Formula, Symmetry, Case, Functional, Remark, V/N [A^3/atom], experiment
hexagonal W₂BSi, "P6̄m2, hexagonal", -, revPBE, -, 13, -
rhombohedral tungsten molybdenum sulfide WMoS₄, "R3m, rhombohedral", +0.75% biaxial strain parallel to (0001), GFN1-xTB (tight binding), doubtful: it relaxed to a cell whose proportions differ from the given one's by over 8%, 17, -
tetragonal Ba-Zn-Sn compound BaZn₂Sn₂, "P4/nmm, tetragonal", +2% biaxial strain parallel to (001), PET-OMat-S (machine-learned potential), -, 27, unstrained BaZn2Sn2 (P4/nmm): volume 24.92 Å³/atom (diffraction)
monoclinic Co-Pd compound CoPd, "C2/m, monoclinic", +1% biaxial strain parallel to (100), PBE, -, 14, -
Ruddlesden-Popper strontium orthotitanate, "I4/mmm, tetragonal", +2% biaxial strain parallel to (110), PBEsol, -, 14, unstrained Sr2TiO4 (I4/mmm): volume 13.58 Å³/atom (diffraction)
trigonal magnesium cadmium zinc sulfide MgCdZn₂S₄, "P3m1, trigonal", +1.5% strain applied along the [112̄0] axis, PBE+D3(BJ)+U, -, 21, -
rhombohedral cadmium zinc sulfide CdZn₄S₅, "R3m, rhombohedral", +2.4% biaxial strain parallel to (0001), PET-OMAD-S (machine-learned potential), -, 21, -
rhombohedral Al₂SeS, "R3m, rhombohedral", -, vdW-DF-cx, -, 23, -
tetragonal cadmium mercury zinc telluride CdHgZn₂Te₄, "I4̄, tetragonal", +1.5% strain applied along the [110] axis, PET-OMat-S (machine-learned potential), -, 33, -
calomel (mercury(I) chloride), -, +2% biaxial strain parallel to (100), SevenNet-0+D3(BJ) (machine-learned potential), -, 28, unstrained HgCl (I4/mmm): volume 27.35 Å³/atom (diffraction)
tetragonal ruthenium (Ru), "I4/mmm, tetragonal", -, PBE, -, 14, Ru (P63/mmc): volume 13.55 Å³/atom (diffraction)
monoclinic Ta₃Nb₃As₂P₄, "Cm, monoclinic", -1% biaxial strain parallel to (001), PET-OMAD-S (machine-learned potential), -, 16, -
Mg3Zn2O5, C2/m, +1.6% biaxial strain in the (001) plane, PBE, -, 10, -
orthorhombic hafnium zirconium niobium nitride HfZrNb₂N₄, "Pmmm, orthorhombic", +1.5% biaxial strain parallel to (100), MACE-MPA-0 (machine-learned potential), -, 12, -
rock-salt sodium iodide, -, -, LDA, -, 31, volume 33.90 Å³/atom (diffraction)
trigonal GaBNSb, "P3m1, trigonal", -, r²SCAN+rVV10, -, 16, -
monoclinic sodium cobalt gallium oxide Na₂CoGaO₄, "C2/m, monoclinic", +2.4% strain applied along the [010] axis, PET-OMat-S+D3(BJ) (machine-learned potential), -, 10, -
wurtzite aluminum nitride, "P6₃mc, hexagonal", -, CHGNet 0.3.0+D3(BJ) (machine-learned potential), -, 10, volume 10.43 Å³/atom (diffraction)
monoclinic titanium iridium silicide Ti₃IrSi₄, "Pm, monoclinic", -, PBEsol, -, 14, -
cubic Ni-Cu-Al compound NiCu₂Al, "F4̄3m, cubic", -, revPBE, -, 12, -
monoclinic scandium indium gallium oxide Sc₂InGaO₆, "Cm, monoclinic", -, SevenNet-0 (machine-learned potential), -, 13, -
Fe2Rh8As3P2, R-3m, -, PBE, -, 15, -
monoclinic tantalum platinum sulfide TaPtS₄, "P2/m, monoclinic", -, r²SCAN+D3(BJ), -, 20, -
Pb4SSe3, I4/mmm, +0.75% uniaxial strain along [001], GFN1-xTB (tight binding), -, 25, -